| formula | symmetry | case | method | result | experimental value |
|---|---|---|---|---|---|
| BSi2P | I-42d | uniaxial strain ∥ [100]: +2.4%, transverse dimensions constant | v2-sregTM | computed direct gap Eg,dir 0.357 eV | - |
| Mg3BN3 | P4/mmm | [110], [001] shear strain component = +1.2% | PBE0 | computed direct gap Eg,dir 2.215 eV | - |
| SnPb4SeTe4 | C2/m | under uniaxial strain of -1% in the [001] direction | SG4 | computed direct gap Eg,dir 0.271 eV | - |
| NaAgGe2H6 | Pm | - | SCAN0 | computed direct gap Eg,dir 3.677 eV | - |
| HfSi3O8 | C2/m | - | optB88-vdW | computed direct gap Eg,dir 3.533 eV | - |
| Ga2Te5 | I4/m | - | DD-PBE0 | computed direct gap Eg,dir 1.443 eV | Ga2Te5 (I4/m): smallest direct gap 1.36 eV (film, optical absorption corrected for scattering) |
| Lu2BiSbO8 | C2 | - | DFT (r2SCAN) | computed direct gap Eg,dir 1.569 eV | - |
| CaGa2SiN4 | I-42m | 3 GPa | HSE03 | computed direct gap Eg,dir 3.311 eV | - |
| YCuW2O8 | P-1 | - | hybrid DFT (HSE06) | computed direct gap Eg,dir 2.761 eV | - |
| ScGaAlN3 | I4mm | under uniaxial strain of +1.6% in the [001] direction | DFT-PBEsol | computed direct gap Eg,dir 0.744 eV | - |
| Mg2SiGeP4 | I-4 | - | r2SCAN+rVV10 | computed direct gap Eg,dir 1.653 eV | - |
| RbTlPdF3Br | Pm | +2% (001) biaxial strain, out-of-plane dimension fixed | DFT (r2SCAN) | computed direct gap Eg,dir 1.713 eV | - |
| LaSeCl | Pnma | - | GW (G0W0 from r2SCAN) | computed direct gap Eg,dir 2.578 eV | - |
| BaCa2SeO6 | R-3 | (0001) plane strained biaxially by +2% | PBE0 | computed direct gap Eg,dir 5.521 eV; energy relative to the unstrained structure 8.217 meV atom⁻¹; average of the two in-plane principal stresses (tension taken as positive) 4.475 GPa | - |
| LuSbO4 | P2/c | - | RS-DDH | computed direct gap Eg,dir 4.986 eV | - |
| Zn2In3AlO8 | R-3m | - | evGW0@PBEsol | computed direct gap Eg,dir 3.345 eV | - |
| Cs2PbCl2I2 | I4/mmm | - | DFT (LDA) | computed direct gap Eg,dir 2.276 eV | band gap 3.04 eV (Ruddlesden-Popper, direct) |
| ordered Mg0.75Zn0.25O | R-3m | - | HLE17 | computed direct gap Eg,dir 4.406 eV | - |
| ScAgS2 | P-3m1 | constrained to the ScAgSe2 lattice | PBE0 | computed direct gap Eg,dir 3.476 eV | - |
| Ba2GaNbO6 | Fm-3m | - | r2SCAN0+SOC | computed direct gap Eg,dir 5.869 eV | - |
| Al5P4Sb | R3m | -0.5% biaxial strain in the (0001) plane | MGGAC | computed direct gap Eg,dir 1.774 eV | - |
| Cd2Be2S3Se | Amm2 | 2.5 GPa | TASK | computed direct gap Eg,dir 3.047 eV | - |
| SrGa2Te4 | Cccm | - | hybrid DFT (HSE06) | computed direct gap Eg,dir 1.306 eV | SrGa2Te4 (I4/mcm): band gap 0.93 eV (powder, 295 K, diffuse reflectance) |
| h-BN | - | initial symmetry P63/mmc | GW (G0W0 from PBE) | computed direct gap Eg,dir 6.098 eV | BN (hexagonal (layered), P63/mmc): smallest direct gap 6.42 eV (film, 300 K, photocurrent excitation spectroscopy) |